Q: What does r²SCAN give for Fe3Mn7 (P21)?
A: The formation energy per atom is 0.09 eV atom⁻¹.

Q: What does r²SCAN give for Ni5Si3 (P63/mcm)?
A: The magnetic moment is 0.00 μB/atom.

Task: estimate the r²SCAN result for Cu2Ga3Hf2 (I4/mmm).
Answer: formation energy per atom -0.17 eV atom⁻¹

Q: What does r2SCAN+rVV10 give for Cu2HgSnTe2Se2 (Fmm2)?
A: The shear modulus is 20 GPa and the modulus of elasticity is 53 GPa.

Q: What does HSE06 give for Al3BC3 (P63cm)?
A: The calculated min. direct gap is 3.12 eV.

Task: estimate the r²SCAN result for BeS2Zn (R3m).
Answer: r2SCAN electronic dielectric constant 5.18

Q: What does r²SCAN give for a neutral missing S atom in S28Si5Y12 (P1) (in the sulfur-rich limit)?
A: The E_f is 2.59 eV.

Q: What does r²SCAN give for TaFe (R-3m)?
A: The shear modulus is 99 GPa and the modulus of elasticity is 254 GPa.
When Ta0.5Fe0.5 (alloy, R-3m) is measured, the Young's modulus is 271 GPa (nanoindentation).

Task: estimate the r2SCAN+rVV10 result for a neutral missing Se atom in BiScSe3 (P21/m) (in the selenium-rich limit).
Answer: E_f 1.49 eV

Q: What does r²SCAN give for the Ag2C3Se3 (111) surface (P-1)?
A: The surface energy per unit area is 0.13 J/m².

Q: What does r²SCAN give for Rh6Sb4Y (P-6m2)?
A: The shear modulus is 49 GPa and the modulus of elasticity is 135 GPa.

Task: estimate the r2SCAN+rVV10 result for Ag2HgSe4Sn (I-42m).
Answer: magnetic moment 0.00 μB/atom

Task: estimate the r²SCAN result for CuNi2 (I4/mmm).
Answer: density 9.26 g cm⁻³, ΔE vs. competing phases 43 meV/atom, E_coh per atom 4.36 eV atom⁻¹ and Fermi-level density of states 0.68 per eV per atom

Task: estimate the r²SCAN result for B2 MnNi.
Answer: max. atomic moment 3.79 Bohr magnetons, magnetisation μ0M 2.25 T, absolute value of the spin polarization at EF 38 % and ferromagnetic stabilization energy relative to the lowest competing magnetic order 141 meV per magnetic atom

Task: estimate the r2SCAN+rVV10 result for the Sb3Se6Te (102) surface (P21/m) (remark: perhaps lowered by a distortion).
Answer: surface energy per unit area 0.27 J/m²

Q: What does HSE06 give for Cr4GeS8 (F-43m)?
A: The calculated min. direct gap is 0.86 eV.

Q: What does RPBE give for the OSc4 (041) surface (Cmce)?
A: The DFT-RPBE adsorption energy E_ads of H is -1.09 eV.

Task: estimate the HSE06+D3 result for InSbSe3 (Pnma).
Answer: calculated energy gap 1.49 eV
As measured, it has a band gap of 0.92 eV (optical measurement).

Task: estimate the r²SCAN result for CuFeGe2Ni (P3m1).
Answer: shear modulus 54 GPa and modulus of elasticity 142 GPa

Task: estimate the r²SCAN result for the ilmenite FeO3Ti (10-17) surface (R-3).
Answer: surface energy per unit area 0.88 J/m²

Task: estimate the r²SCAN result for Cu at infinite dilution in C3N4Zr8 (C2/m).
Answer: solution energy of Cu relative to its pure element 1.64 eV, enthalpy of solution of Cu at saturation 1.96 eV, V(cell with one Cu solute) − V(pristine cell) 9.4 Å³ and heat of solution at saturation minus that from the element 0.31 eV

Q: What does DD-RSH-CAM with spin-orbit coupling give for TlSe-type TlInS2 (I4/mcm)?
A: The calculated energy gap is 1.51 eV.
In experiments on TlInS2 (C2/c), the band gap is 2.2 eV (indirect).

Q: What does r²SCAN give for Al5Cu4Ni (C2/m) (remark: −1.87 eV and −1.80 eV on other faces)?
A: The E_ads(F) from r2SCAN is -2.088 eV.

Task: estimate the r²SCAN result for the BaP2 (010) surface (P21/c).
Answer: E_vac − E_VBM 2.66 eV